{"compound": "AuCu3-type YPd₃", "system": "neutral yttrium vacancy, calculated in a cell of 32 atoms", "method": "r2SCAN", "density of states within about 0.4 eV of the Fermi level [states/eV per atom]": 0.688}
{"compound": "Co4Zn", "space_group": "I4/m", "system": "(110) surface, 3.9 Å film", "method": "HSE06", "theoretical band gap [eV]": 0.00}
{"compound": "strontium copper germanide SrCu₃Ge₂", "space_group": "P6₃/mmc, No. 194", "method": "r2SCAN", "lattice constant a [Å]": 4.114, "lattice constant c [Å]": 14.51}
{"compound": "PtNi8", "space_group": "I4/mmm", "system": "(100) surface, 11.2 Å film", "method": "PBEsol", "magnetic moment [μB per atom]": 0.62}
{"compound": "YHOSe", "space_group": "P2₁/m, No. 11", "system": "(100) face, thickness t = 15.4 Å", "method": "HISS", "ionization energy [eV]": 6.02}
{"compound": "intermetallic Hf₆GaBi₂", "space_group": "P6̄2m, No. 189", "system": "(101̄0) face, thickness t = 19.7 Å", "method": "TASK", "density of states within about 0.2 eV of the Fermi level [states/eV per atom]": 0.552}
{"compound": "bridgmanite (MgSiO₃)", "system": "titanium dopant on a magnesium site, substitution level 1/8", "experimental value": "undoped MgSiO3 (enstatite, Pbca): band gap = 8.8 eV (300 K, normal-incidence specular reflectance)", "method": "PBEsol", "theoretical widest gap near the Fermi level [eV]": 5.119, "theoretical gap between filled and empty levels [eV]": 0.454}
{"compound": "palladium germanide Pd₈Ge", "space_group": "I4/mmm, No. 139", "system": "neutral palladium vacancy (next to 1 Ge and 11 Pd), calculated in a cell of 27 atoms", "method": "r2SCAN", "mean outward shift of the defect site's first shell of neighbours [Å]": -0.040, "largest shift of a host atom [Å]": 0.108}
{"compound": "intermetallic PdSn₆Bi₂", "space_group": "P31m, No. 157", "system": "cadmium dopant on a bismuth site, substitution level 1/6", "method": "PBEsol", "lattice constant a [Å]": 8.104, "lattice constant c [Å]": 4.149, "mean distance from the doped site to its 9 nearest neighbours [Å]": 3.195, "change in volume per atom [%]": -1.625}
{"compound": "strontium magnesium oxide SrMg₅O₆", "space_group": "C2/m, No. 12", "method": "r2SCAN", "theoretical band gap [eV]": 4.80}
{"compound": "L12 VIr₃", "method": "HISS", "density of states within about 0.4 eV of the Fermi level [states/eV per atom]": 0.316}
{"compound": "barium silver antimonide BaAg₃Sb₂", "space_group": "C2/m, No. 12", "system": "(110) face, thickness t = 4.4 Å", "method": "r2SCAN", "electron affinity [eV]": 3.15}
{"compound": "Li2CdGeSe3Te", "space_group": "Cm", "method": "PBEsol", "volume [Å³ per atom]": 25.3}
{"compound": "ordered Cd₀.₂Hg₀.₈S₀.₂Te₀.₈", "space_group": "Imm2, No. 44", "system": "(100) face, thickness t = 9.0 Å", "method": "HSE06", "ionization energy [eV]": 5.57}
{"compound": "Sc4CSn2", "space_group": "I4/mmm", "method": "PET-MAD-S 1.6 (machine-learned potential)", "volume [Å³ per atom]": 21.3}
{"compound": "post-perovskite CaSnO₃", "experimental value": "CaSnO3 (Pnma): bulk modulus = 162.6 GPa (single crystal, single-crystal X-ray diffraction under pressure)", "method": "B3LYP", "bulk modulus [GPa]": 137}
{"compound": "ordered CuGa₀.₅Al₀.₅S₂", "space_group": "I4̄2m, No. 121", "system": "chlorine dopant on a sulfur site, substitution level 1/16", "method": "TASK", "remark": "doubtful", "net spin moment of the cell [μB]": 0.111, "largest spin moment on one atom [μB]": 0.037}
{"compound": "CsPbBr3", "space_group": "Cmcm", "system": "Se substituting for Br (4-fold site), 1 in 18", "method": "HSE06", "theoretical widest gap near the Fermi level [eV]": 2.520, "theoretical gap between filled and empty levels [eV]": 0.000}
{"compound": "intermetallic Ru₂CoNi₂Al₅", "space_group": "P4mm, No. 99", "system": "(110) face, thickness t = 4.2 Å", "method": "HSE06", "theoretical band gap [eV]": 0.00}
{"compound": "tantalum tungsten vanadium carbide Ta₂WV₃C₆", "space_group": "P1̄, No. 2", "method": "PBEsol", "density of states within about 0.4 eV of the Fermi level [states/eV per atom]": 0.463}
{"compound": "GdLa2O3", "space_group": "P-3m1", "method": "r2SCAN", "transverse speed of sound in a polycrystal [km/s]": 2.958, "elastic Debye temperature [K]": 387.3}
{"compound": "vanadium manganese telluride VMn₃Te₈", "system": "neutral vanadium-on-tellurium antisite (next to 3 Mn) in a sheet, calculated in a cell of 36 atoms", "method": "PBEsol", "remark": "doubtful", "work function [eV]": 4.57}
{"compound": "silver tin selenide Ag₂SnSe₃", "space_group": "Fdd2, No. 43", "experimental value": "Ag2SnSe3 (phase not stated): band gap = 0.81 eV (293 K, photoelectric gap, photoconductivity)", "method": "HSE06", "theoretical band gap [eV]": 0.31}
{"compound": "Cs₄HF₃", "space_group": "Pm3̄m, No. 221", "system": "chlorine dopant on a fluorine site, substitution level 1/12", "method": "PBEsol", "substitution energy [eV]": 1.60}
{"compound": "cesium sodium fluoride CsNa₂F₃", "space_group": "Immm, No. 71", "system": "(010) face, thickness t = 4.6 Å", "method": "SOGGA", "electron affinity [eV]": 1.06}
{"compound": "ZrPS", "space_group": "P4/nmm", "system": "(100) surface, 3.6 Å film", "method": "r2SCAN+SOC", "surface energy [J/m²]": 0.73}
{"compound": "CsYbI3", "space_group": "Pnma", "system": "(100) surface, 8.6 Å film", "method": "BEEF-vdW", "remark": "4f levels left out", "ionization energy [eV]": 6.33}
{"compound": "HfCu2Al", "space_group": "P63/mmc", "system": "Sn substituting for Al, 1 in 8", "method": "PBEsol", "density of states within about 0.4 eV of the Fermi level [states/eV per atom]": 0.342}
{"compound": "intermetallic ZrTiMoCu", "space_group": "F4̄3m, No. 216", "system": "tantalum dopant on a titanium site, substitution level 1/8", "method": "vdW-DF2", "density of states within about 0.4 eV of the Fermi level [states/eV per atom]": 0.855}
{"compound": "Sr₅N₂Se₂", "space_group": "C2/m, No. 12", "method": "r2SCAN", "formation energy [eV per atom]": -1.37}
{"compound": "intermetallic Ni₂InSn₂", "system": "(100)-oriented film, film thickness ca. 9 Å, Miller indices {100} in the underlying tetragonal lattice, Bi substitution at the outermost Sn positions", "method": "v2-sregTM", "remark": "doubtful", "density of states within about 0.2 eV of the Fermi level [states/eV per atom]": 0.508}
{"compound": "Hf₂PtS₅Se", "space_group": "P3m1, No. 156", "system": "arsenic dopant on a selenium site, substitution level 1/4", "method": "LDA", "theoretical gap between filled and empty levels [eV]": 0.000}